Calculated properties

At the rSCAN level, monoclinic Ge6SnSi3C6 (Pm) (+1% biaxial strain in the (001) plane) shows a reciprocal of the direction-averaged inverse hole effective mass of 0.403 m0. At the PBEsol level, trigonal K2AgCoCl6 (P-3m1) shows a minimum optical phonon frequency ω_min at the Γ point (imaginary modes negative) of 21.98 cm-1. According to PET-OMat-S (machine-learned potential), rhombohedral Sn2C9Si5 (R3m) has a formation energy per atom of 0.8 eV atom⁻¹. According to PBEsol+U, tetragonal UPSe (P4/nmm) has a DOS within ~0.2 eV of EF of 0.366 states/eV per atom, a DOS spin polarization near EF of 36.33 % and a maximum spin magnetic moment on a single atom of 2.124 μB. In experiments on it, the ordered moment is 1.4 μB (ZrSiS type, for U). According to PBEsol, Be2Zn3S5 (R3m) (at 10 GPa) has a calculated band-gap energy of 2.2 eV. According to r2SCAN, MnRu2Ga (R-3m) (+0.75% biaxial strain in the (10-10) plane) has a c lattice constant of 10.38 Å, a crystallographic density Dx of 10.16 g/cm³, an average nearest-neighbor distance of 2.576 Å, a shortest Ga–neighbor distance in the first coordination shell of 2.576 Å, a longest center-to-vertex distance in the Ga coordination polyhedron of 2.595 Å and a (10-10) out-of-plane strain of -0.459 %. According to PET-OMat-S (machine-learned potential), Na2Li2IrO4 (C2/m) has a volume per atom of 12 Å³/atom. At the PET-OMAD-S (machine-learned potential) level, MgHg2Zn3Se6 (Cm) (remark: without LO-TO splitting) shows a highest optical phonon frequency at Γ of 296 cm-1. At the PET-MAD-S 1.6 (machine-learned potential) level, monoclinic P3Te2S2 (C2/m) shows a volume per atom of 24 Å³/atom. At the HSE06 level, monoclinic Bi2AsS2 (C2/m) shows an optical absorption threshold at 10 per micron of 1.675 eV, a reflectivity R(λ = 589 nm) of 39.41 %, a n(589 nm) of 4.253, an optical constant k at λ = 589 nm of 0.695, a n(193 nm) of 1.054 and an optical constant k at λ = 193 nm of 2.319. At the PBEsol level, orthorhombic Fe5Co2Ni (Cmm2) (+1% uniaxial strain along [100]) shows a net spin moment of 2.0 μ_B/atom. According to PBEsol, MoFe4Au (F-43m) (-2% biaxial strain in the (001) plane) (remark: doubtful) has a DOS within ~0.2 eV of EF of 0.883 states/eV per atom, a DOS spin polarization near EF of -19.76 %, a maximum spin magnetic moment on a single atom of 1.672 μB, an elastic strain energy of 12.09 meV per atom and a direction-averaged in-plane stress σip (positive for tension) of -8.011 GPa. At the r²SCAN+SOC level, tetragonal CaGeTe2 (P4/mmm) shows a reciprocal of the direction-averaged inverse hole effective mass of 0.079 m0. At the WC level, rhombohedral Ca2Rh3Zn (R-3m) (+2% uniaxial strain along [0001], other dimensions held) shows a DOS within ~0.2 eV of EF of 0.970 states/eV per atom. According to r2SCAN, Y3Co2Pb3 (C2/m) (on the lattice of Y3Co2Sn3) has a DOS within ~0.2 eV of EF of 0.625 states/eV per atom. According to PET-OMat-S (machine-learned potential), NaZn4As3 (R-3m) (-0.8% uniaxial strain along [11-20]) has a volume per atom of 21 Å³/atom. When unstrained NaZn4As3 (R-3m) is measured, the volume is 20.61 Å³/atom (200 K, diffraction). According to r2SCAN, Ca8Co (Fm-3m) has an a-axis length of 11.14 Å, a crystallographic density Dx of 1.823 g/cm³, an average nearest-neighbor distance of 2.979 Å, a shortest Ca–neighbor distance in the first coordination shell of 2.704 Å and a longest center-to-vertex distance in the Ca coordination polyhedron of 3.940 Å. According to PET-OMat-S (machine-learned potential), orthorhombic Au3NbS2Se2 (Cmm2) has a volume per atom of 28 Å³/atom. According to PBEsol, hexagonal MgHgZnSe3 (P63mc) (at 6 GPa) has an effective mass of electrons of 0.07 m0. According to PBEsol, Ba2MgAs2 (Ibam) has a volume per atom of 31 Å³/atom. According to r²SCAN+rVV10, trigonal CuSn4 (P3121) has a volume per atom of 24 Å³/atom. At the r2SCAN level, tetragonal Rb2HgSnSe4 (I-42m) shows a Debye temperature derived from elastic moduli of 156.0 K. According to BEEF-vdW, PtNi7 (P-6m2) has a net spin moment of 0.6 μ_B/atom. According to EV93, Rb2TaSBr5 (I4mm) (remark: doubtful) has a reciprocal of the direction-averaged inverse hole effective mass of 1.591 m0.